DFT results

Q: What does r2SCAN give for trigonal LaRhTe (space group #156)?
A: The E_f is -1.27 eV/atom.

Task: estimate the r2SCAN result for tetragonal CaCoC (space group #131).
Answer: E_f 0.08 eV/atom

Q: What does r2SCAN+rVV10 give for orthorhombic NiBi (space group #72)?
A: The ρ is 10.08 g/cm³, the E_compound − E_competing phases is 61 meV per atom, the atomization energy per atom is 3.67 eV/atom and the density of states at the Fermi energy is 0.64 per eV per atom.

Task: estimate the PBE result for rhombohedral Co₂Se₃S₁₅ (space group #146).
Answer: ρ 2.51 g/cm³, E_compound − E_competing phases 43 meV per atom and atomization energy per atom 3.26 eV/atom

Task: estimate the r2SCAN result for cubic MoAl₄ (space group #229).
Answer: E_f -0.05 eV/atom

Q: What does r2SCAN give for tetragonal SrMn₂SiAs (space group #123)?
A: The volume is 20.4 Å3/atom.

Task: estimate the r2SCAN+rVV10 result for BaHgSe2 (space group Pmc21).
Answer: decomposition energy for Se(s) loss 0.63 eV per Se atom and first-stage gravimetric selenium release capacity 8.0 %

Q: What does r2SCAN+U give for orthorhombic RbCoO₂ (space group #62)?
A: The magnetic moment is 0.00 Bohr magnetons per atom.

Experiment gives Cs2O (R-3m) a smallest direct gap of 2.2 eV (powder, 4.2 K, optical absorption).
Task: estimate the HSE06 result for anti-CdCl2-type Cs₂O.
Answer: computed direct band gap 2.92 eV

Task: estimate the r2SCAN result for cubic GdPd₇B (space group #216) (remark: the magnetic order is undecided).
Answer: magnetic moment 0.79 Bohr magnetons per atom

Q: What does r2SCAN+rVV10 give for tetragonal CaTa₂O₅Cl₂ (space group #139)?
A: The shear modulus is 42 GPa and the Young modulus is 102 GPa.

Q: What does r2SCAN give for triclinic Cu₂ZnTcO₆ (space group #2)?
A: The magnetic moment is 0.10 Bohr magnetons per atom.

Q: What does HSE06 with spin-orbit coupling give for orthorhombic RbCa₂InBr₆ (space group #38)?
A: The computed band gap is 4.23 eV.

Experiment gives MnO (Fm-3m) a cohesive energy of 915.1 kJ/mol (298 K). Experiment gives MnO (manganosite, Fm-3m) a density of 5.4 g/cm³.
Q: What does r2SCAN give for tetragonal MnO (space group #119)?
A: The ρ is 4.62 g/cm³ and the atomization energy per atom is 4.95 eV/atom.

Q: What does r2SCAN give for orthorhombic EuSc₃O₅ (space group #63)?
A: The volume is 12.2 Å3/atom.

Task: estimate the r2SCAN result for orthorhombic Cu₂O(SO₄) (space group #70).
Answer: largest altermagnetic splitting between spin-up and spin-down bands 0.38 eV, mean altermagnetic spin-splitting energy ⟨ΔE⟩ 0.058 eV and E(lowest non-altermagnetic order) − E(lowest altermagnetic order) 4.3 meV per magnetic atom

Q: What does r2SCAN+U give for cubic Li₄Co₃O₈ (space group #213)?
A: The E_f is -1.52 eV/atom.

Task: estimate the rev-vdW-DF2 result for rhombohedral LiTlO (space group #166).
Answer: volume 15.7 Å3/atom

Experiment gives CrCl3 (rhombohedral low-temperature phase, R-3) a saturation moment per atom of 0.75 μB (in a saturating field, 2 K, magnetization).
Q: What does PBE give for rhombohedral CrCl₃ (space group #148)?
A: The magnetic moment is 0.75 Bohr magnetons per atom.

Task: estimate the r2SCAN result for TiVSn (space group P-3m1) (no spin).
Answer: ρ 7.11 g/cm³, atomization energy per atom 4.33 eV/atom and density of states at the Fermi energy 1.166 per eV per atom

Q: What does r2SCAN+rVV10 give for monoclinic Cu₂PdBr₄ (space group #12)?
A: The computed band gap is 0.07 eV.

Experimentally, Cs3VO(CO3)(O2)2 (Cm) has a volume of 18.91 Å³/atom (296 K, diffraction).
Q: What does r2SCAN give for monoclinic Cs₃VO(CO₃)(O₂)₂ (space group #8)?
A: The volume is 19.0 Å3/atom.

Task: estimate the r2SCAN+rVV10 result for rhombohedral RbLuS₂ (space group #166).
Answer: ρ 5.24 g/cm³, E_compound − E_competing phases -209 meV per atom and atomization energy per atom 5.02 eV/atom

Q: What does r2SCAN+rVV10 give for MnZrN (space group P4/mmm)?
A: The magnetic moment is 0.47 Bohr magnetons per atom.